First-principles data

formula & symmetry & lab value & theory & bulk modulus K [GPa] \\
\hline
Mg2SnSiN4 & I-4 & - & PET-OMat-S+D3(BJ) (machine-learned potential) & 149 \\
Ba4HfO12Pb2Zr & #139 & - & DFT (PBEsol) & 143 \\
Cd3MgS4Se2Zn2 & #156 & - & SevenNet-0 (machine-learned potential) & 53 \\
BiSb3Se6 & #160 & - & DFT-LDA & 48 \\
GeNiPdSi & #25 & - & MACE-MPA-0 (machine-learned potential) & 128 \\
HfTiC2 & P4/mmm & - & MACE-MPA-0 (machine-learned potential) & 245 \\
mercury zinc telluride (Hg2ZnTe3) & #44 & - & PBE+D3 & 44 \\
tantalum phosphide & #109 & bulk modulus 225 GPa (synchrotron XRD in a diamond anvil cell) & r2SCAN+D3(BJ) & 222 \\
scandium gallium nitride (Sc3Ga2N5) & #12 & - & PET-OMAD-S+D3(BJ) (machine-learned potential) & 219 \\
indium aluminum oxide (In3AlO6) & #146 & - & DFT (PBEsol) & 178 \\
C4Ge3Si & #215 & - & MACE-MPA-0+D3(BJ) (machine-learned potential) & 177 \\
Cd2HgS2Se3Zn2 & #8 & - & PET-OMAD-S (machine-learned potential) & 59 \\
magnesium zinc selenide (MgZnSe2) & #186 & - & AM05 & 50 \\
Ge3Si5Sn2 & #160 & - & GFN1-xTB (tight binding) & 69 \\
GeHfSiTi & #6 & - & MACE-MPA-0 (machine-learned potential) & 142 \\
Fe-Co-Pd-Ni compound FeCoPdNi & #47 & - & MACE-MPA-0 (machine-learned potential) & 181 \\